Computed values

compound; symmetry; case; theory; remark; result; expt.
Zr2PS2; #166; C on the S site (CS), 1 out of 14; r2SCAN+D3(BJ); -; DOS near EF (about ±0.4 eV) 0.259 states/eV per atom; -
AlIn2P3; #156; Se on the P site (SeP) (site 2 of 6), 16.7% Se substitution; HSE06; -; "theoretical max. energy gap near EF 0.564 eV; theoretical energy gap between occupied and unoccupied states 0.000 eV"; -
IrRuCaSi2; #119; neutral Ca vacancy (VCa), 25-atom supercell, elemental reference states; r2SCAN+SOC; -; formation enthalpy 3.77 eV; -
Ga6Se5S; -; Te on the Se site (TeSe) (site 4 of 5) in a sheet, 1 out of 15; HISS; doubtful; conduction band minimum below the vacuum level 3.35 eV; -
L12 titanium trialuminide(111) slab; #221; slab thickness = 4.6 Å; PBEsol; -; surface energy 1.44 J/m^2; -
FeYF6; -; Co on the Fe site (CoFe) in a sheet, 25% Co substitution; PBEsol; -; "net spin magnetic moment per cell 19 μ_B; largest local magnetic moment (spin contribution) 4.053 μ_B"; -
TaZr3N2(100) slab; #63; slab thickness = 11.4 Å; PBEsol; -; vacuum work function 3.36 eV; -
Sn4SSe7; #8; -; r2SCAN+D3(BJ); doubtful; me* 0.34 mₑ; -
B11 TiAu; P4/nmm; Pt substituting for Au, 1 in 16; HSE06; -; substitutional energy -0.91 eV; -
C11b AlCr2; -; -; BLYP; -; DOS near EF (about ±0.4 eV) 0.781 states/eV per atom; -
ScAl4N5; I-4m2; Er substituting for Sc, 1 in 5; DD-PBE0; doubtful; theoretical max. energy gap near EF 4.213 eV; Al0.8Sc0.2N (alloy, P63mc): band gap 5.0 eV (film, absorption edge from spectroscopic ellipsometry)
Ca2RuSi2; C2/m; (010) surface, 8.5 Å film; PBEsol; -; vacuum work function 3.46 eV; -
TiZrSe4; #12; 2D form, 2-layer; r2SCAN; -; conduction band minimum below the vacuum level 5.47 eV; -
Cu2Lu2O5; #12; -; MACE-MPA-0 (machine-learned potential); -; "Hill shear modulus 52.24 GPa; E_VRH 140.0 GPa; ω_max(Γ) of the simulation cell 587.4 1/cm; Poisson's ratio (Voigt–Reuss–Hill average) 0.340; longitudinal acoustic velocity (polycrystalline average) 4.984 km s⁻¹; speed of sound (shear waves, polycrystal) 2.453 km s⁻¹"; -
strontium indium oxide; #227; -; r2SCAN; -; formation energy from the elements -2.18 eV per atom; -
HoNi2Ge2; I4/mmm; (100) surface, 4.0 Å film; PBEsol+DMFT; not the ground state; "largest long-lived d-shell local moment in the paramagnetic state 0.062 μ_B; instantaneous d-shell moment (maximum over sites) 0.990 μ_B; quasiparticle mass enhancement 1.140"; -
Sn2Cu2As2PSb; #1; -; r2SCAN; -; formation energy from the elements -0.02 eV per atom; -
NbRuO4(110) slab; #109; slab thickness = 9.6 Å; PBEsol; doubtful; vacuum work function 6.21 eV; -
Al2CoHf; -; (001) slab, ~13 Å thick, indexed on the ordered crystal's axes, outermost Al replaced by Sn; r2SCAN; -; DOS near EF (about ±0.2 eV) 0.649 states/eV per atom; -
Cu2Ag5(11-20) slab; #166; slab thickness = 4.2 Å; r2SCAN; -; vacuum work function 4.19 eV; -
Al2InYN4; #82; neutral Al vacancy (VAl) (site 1 of 2), 40-site supercell; HSE06; -; "theoretical max. energy gap near EF 0.766 eV; theoretical energy gap between occupied and unoccupied states 0.763 eV; net spin magnetic moment per cell 3 μ_B; largest local magnetic moment (spin contribution) 0.539 μ_B"; -
Mg2SbAsTe4Br2; #8; -; MACE-MPA-0 (machine-learned potential); -; volume 33.4 Å³ per atom; -
Li10N3Br; #187; neutral Xe interstitial (Xe_{i}), 28-atom supercell, elemental reference states; PBEsol; -; formation enthalpy 3.30 eV; -
columbium carbide; #194; vanadium on the Nb site (site 1 of 2), 1 out of 24; r2SCAN; -; DOS near EF (about ±0.4 eV) 0.383 states/eV per atom; -